First-principles data

compound	symmetry	case	method	remark	result	measured
VInC2	No. 156	P3m1 ordered phase, 20% dissimilar pairs	PBE	-	lattice parameter a 3.509 Å; unit-cell parameter c 10.53 Å; mass density 5.612 g/cm3; ⟨d_NN⟩ 1.999 Å	-
In2LuSi	No. 123	-	PET-MAD-S 1.6 (machine-learned potential)	-	elastic constant C44 27.95 GPa; polycrystalline Poisson's ratio ν (Hill average) 0.303; longitudinal acoustic velocity (polycrystalline average) 3.586 km s⁻¹; polycrystalline shear wave velocity 1.907 km s⁻¹; Debye temperature Θ_D from the average sound velocity 228.9 K	-
hcp V	P63/mmc	-	r²SCAN	-	mass density 6.184 g/cm3; ⟨d_NN⟩ 2.602 Å; lattice parameter a 2.602 Å; unit-cell parameter c 4.666 Å; mean bond length between the V site and its 12 nearest neighbours 2.688 Å	V (bcc, Im-3m): density = 6.11 g/cm³
anti-Ruddlesden–Popper Ca4As2O	-	-1% strain applied along the [001] axis	PBEsol	-	CBM effective mass 0.26 m₀	-
CrO3 (chromium(VI) oxide)	No. 40	-	PBE+D3(BJ)	-	lattice parameter a 5.749 Å; cell length b 8.479 Å; unit-cell parameter c 4.782 Å; mass density 2.850 g/cm3; ⟨d_NN⟩ 1.626 Å; minimum first-shell coordination distance d_min of Cr 1.581 Å	a = 5.743, b = 8.557, c = 4.789 Å (diffraction, on the paper's own axes), density = 2.8 g/cm³
AlGaB2N4	No. 187	pressure: 4 GPa	PBE+D3(BJ)	-	lattice parameter a 2.899 Å; unit-cell parameter c 11.33 Å; mass density 3.511 g/cm3; ⟨d_NN⟩ 1.674 Å; minimum first-shell coordination distance d_min of Al 1.674 Å; d_max from Al to its first coordination shell 1.674 Å	-
As2Se3 (arsenic(III) selenide)	No. 12	-	HSE06	-	computed smallest valence-to-conduction band gap at the same k-point 1.112 eV	As2Se3 (phase not stated): smallest direct gap = 2.0 eV (single crystal, 300 K, optical absorption)
ZnMgO2	No. 156	+1.6% biaxial strain in (0001), no Poisson relaxation	MACE-MPA-0 (machine-learned potential)	-	elastic strain energy 5.754 meV per atom; direction-averaged in-plane stress σ_ip (positive for tension) 4.422 GPa	-
TiNi3Cs2F12	No. 166	-	PBE+U	-	formation enthalpy -2.93 eV per atom	-
V3Fe3Co2	P-4m2	-	PBEsol	-	magnetic moment per atom 1.03 Bohr magnetons per atom	-
half-Heusler MnIrSb	-	-2.4% strain applied along the [001] axis	TPSS	-	magnetic moment per atom 1.02 Bohr magnetons per atom	unstrained MnIrSb (C1_b half-Heusler, F-43m): saturation moment per atom = 1.27 μB
Rb5Cl4I	No. 123	pressure: 1.5 GPa	PBE	without LO-TO splitting	ω_max(Γ) 176 cm-1	-
Al2BiLaO6	No. 123	-	RPBE	doubtful	orientationally averaged effective hole mass (harmonic average) 1.268 m₀	-
Fe2BiAlO6	No. 146	constrained to the ScBiFe2O6 lattice	PBE	doubtful	computed smallest valence-to-conduction band gap at the same k-point 0.858 eV	-
Pd2SeTe	No. 187	+1% (11-20) biaxial strain	PBE	-	lattice parameter a 4.076 Å; unit-cell parameter c 5.782 Å; mass density 8.479 g/cm3; ⟨d_NN⟩ 2.730 Å; minimum first-shell coordination distance d_min of Pd 2.722 Å; d_max from Pd to its first coordination shell 2.939 Å	-
K5CuSb2	R-3m	+2.4% biaxial strain in the (0001) plane	PBEsol	-	CBM effective mass 0.18 m₀	-
HfNbSe2Te2	No. 10	-	rev-vdW-DF2	-	mean bond length between the Hf site and its 6 nearest neighbours 2.793 Å	-
AlAgMn2	No. 123	alternating spin-up and spin-down (001) planes	LDA	-	magnetic moment per atom 0.00 Bohr magnetons per atom	-
pyrite-type osmium disulfide	No. 205	-	PBEsol	doubtful	N(E) within ~0.4 eV of E_F 0.057 states/eV per atom	-
In2PSb	P-4m2	-	PBEsol	-	lowest ω_opt(Γ) (< 0 if imaginary) 43.34 cm-1	-
TiNb2TaO8	Pm	+1.6% biaxial strain in the (010) plane	r²SCAN	-	d_max from Ta to its first coordination shell 2.045 Å; strain perpendicular to the (010) plane -1.233 %	-
MoNi	No. 123	-	PBE	-	formation enthalpy 0.01 eV per atom	-
Mo7Co	Cmmm	-	PBE	-	N(E) within ~0.2 eV of E_F 0.839 states/eV per atom; spin polarization near the Fermi level -6.30 %; maximum site-projected spin moment 1.373 Bohr magnetons	-
FePd (iron palladium)	No. 166	-	MEAM (force field)	-	lowest ω_opt(Γ) (< 0 if imaginary) 90.83 cm-1	-
Cd4Se3Te	No. 156	+3% strain applied along the [0001] axis	PET-OMat-S+D3(BJ) (machine-learned potential)	-	lowest ω_opt(Γ) (< 0 if imaginary) 24.95 cm-1	-
Mo2W2SSe7	No. 156	-1.6% (0001) biaxial strain	PBE+D3(BJ)	-	strain perpendicular to the (0001) plane 0.631 %	-
As2Te3 (arsenic(III) telluride)	No. 12	-	PBE+D3(BJ)	-	atomic volume 27.5 A^3/atom	volume = 28.35 Å³/atom (300 K, diffraction)
B2 PdBe	No. 221	-	PBEsol	-	N(E) within ~0.2 eV of E_F 0.402 states/eV per atom; average v_F 5.680 10⁵ m/s; direction-averaged Drude plasma frequency 7.080 eV; orientationally averaged ρλ figure of merit 7.810 10⁻¹⁶ Ω m²	-
WMoO6	No. 99	+0.75% (001) biaxial strain	r²SCAN	doubtful	elastic strain energy 2.052 meV per atom	-
ReMoSe4	-	sheet	PBEsol	-	formation enthalpy -0.42 eV per atom	-
SnSiO4	No. 31	-1% (001) biaxial strain	PBE	-	atomic volume 10.1 A^3/atom	-
Sn5Ge	No. 22	-3% (001) biaxial strain	PET-OMAD-S (machine-learned potential)	-	atomic volume 24.7 A^3/atom	-